Simulation summary

We ran DFT (PBEsol) on Sn2NbZrO6 (space group P4/mmm) and found that its density ρ is 6.334 g/cc, its mean NN distance is 2.188 Å, its cell length a is 4.079 Å, its c lattice constant is 8.154 Å and its mean distance d_avg of the 12 nearest atoms from the Sn site is 2.884 Å. When scandium mononitride (space group P6_3mc) (on the lattice of InN) is calculated with r2SCAN meta-GGA, the bulk modulus K is 106 GPa. In experiments on ScN (Fm-3m), the bulk modulus is 221 GPa (powder, synchrotron XRD in a diamond anvil cell to 53.9 GPa). When Pb3NBi (space group Pm-3m) is calculated with PET-OMAD-S (machine-learned potential), the volume per atom is 25.6 Å^3/atom. We ran DFT (PBE) on In2AlAs2Sb (space group Imm2) and found that its distance from Al to its farthest first-shell neighbor is 2.674 Å. We ran PET-OMat-S (machine-learned potential) on HfTiS4 (space group Pc) and found that its bulk modulus K is 93 GPa. When TiTaCo2Al8 (space group Imm2) is calculated with DFT (PBEsol), the distance from Ti to its farthest first-shell neighbor is 3.073 Å. When Cu2SnO4 (space group Fd-3m) is calculated with DFT (PBEsol) (remark: doubtful: it includes the strain energy of another functional's geometry), the formation energy per atom is -0.90 eV/atom. We ran r²SCAN+rVV10 on 2H-NbSe2 (space group P63/mmc) and found that its average DOS within approximately ±0.2 eV of the Fermi level is 0.927 states/eV per atom. We ran AM05 on InTe (space group Fm-3m) (at 4 GPa) (remark: without LO-TO splitting) and found that its ω_max(Γ) is 110 cm-1. When Pd (space group Fm-3m) is calculated with DFT-LDA, the elastic modulus C44 is 93.22 GPa, the ν (Hill average) is 0.381, the speed of sound (longitudinal, polycrystalline) is 4.986 km/s, the transverse elastic wave velocity in the polycrystal is 2.184 km/s and the Debye characteristic temperature from elastic data is 303.9 K. In the lab, it shows a C44 of 71.37 GPa (single crystal, 293 K, ultrasonic), a Poisson's ratio of 0.394 (fcc), a longitudinal speed of sound of 4.64 km/s (cubic, 0 K), a transverse speed of sound of 1900 m/s (fcc) and a Debye temperature of 274 K (low-temperature value). We ran DFT (PBEsol) on a two-dimensional crystal of molybdenum disulphide (-1.6% uniaxial strain in its plane, at right angles to a shortest lattice vector) and found that its mean NN distance is 2.378 Å, its thickness between the outermost atoms is 3.131 Å, its d_min(Mo–first shell) is 2.378 Å, its distance from Mo to its farthest first-shell neighbor is 2.391 Å and its in-plane transverse strain is 0.395 %. We ran HSE06 hybrid DFT on Sc8InGaAl2N12 (space group P-1) and found that its calculated band gap Eg is 1.87 eV. We ran PET-OMat-S (machine-learned potential) on BaPd2Bi2 (space group P4/mmm) and found that its volume per atom is 28.0 Å^3/atom. When double perovskite MgPb2TeO6 (space group Fm-3m) is calculated with HSE06@PBE, the calculated smallest valence-to-conduction band gap at the same k-point is 3.940 eV. When silicon dioxide (space group P1) (-2% biaxial strain in the (001) plane) is calculated with Tersoff (force field), the strain energy per atom is 3.936 meV atom⁻¹ and the mean in-plane stress σ∥ (positive = tensile) is -1.659 GPa. We ran DFT (PBEsol) on Ge3C (space group P-4m2) (-2.4% biaxial strain in the (110) plane) (remark: doubtful) and found that its strain energy per atom is 12.82 meV atom⁻¹.